Computed values

a (001)-oriented CuNi surface [C2/m] (7.7 Å thin film) was studied in MEAM (force field), where its surface energy per unit area equals 1.74 J m-2.
ordered Cu2Zn0.5Cd0.5SnS4 [C2] was studied in LDA (remark: doubtful: it includes the strain energy of another functional's geometry), where its alloy formation enthalpy from the I-4 parent compounds Cu2ZnSnS4 and Cu2CdSnS4 equals 4.120 meV/atom.
A vanadium-for-Co substitution in CsCl-type FeCo (1 out of 16) was studied in PBEsol (remark: doubtful), where its cell parameter a equals 2.803 Å, its average of the 8 shortest interatomic distances from the doping site equals 2.430 Å and its change in average atomic volume equals 0.097 %.
Within r2SCAN, the (110) surface of half-Heusler TaCoSn [F-43m] (4.2 Å film) is found to have a surface energy per unit area of 2.17 J m-2.
When undoped BaSi2 (Pnma) is measured, the band gap is 1.24 eV (diffuse reflectance). A Ni_{Si} center (site 2 of 3) in orthorhombic barium disilicide (1 out of 16) was studied in HSE06, where its computed maximum gap around the Fermi energy equals 0.554 eV and its computed ε(lowest unoccupied) − ε(highest occupied) equals 0.000 eV.
A Cu_{Al}^0 center in AlCu7Y2 [P-4m2] (40-atom supercell) was studied in r2SCAN, where its mean outward displacement of first-shell atoms from the defect site equals -0.021 Å and its greatest distance moved by any host atom equals 0.030 Å.
Within HSE06+D3(BJ), YHI2 [R3m] is found to have a computed electronic band gap of 3.53 eV.
Within PBEsol, an In_{Ru} center in RuLaBa2O6 [R-3] (1 out of 4) (remark: not the ground state) is found to have a computed ε(lowest unoccupied) − ε(highest occupied) of 0.000 eV.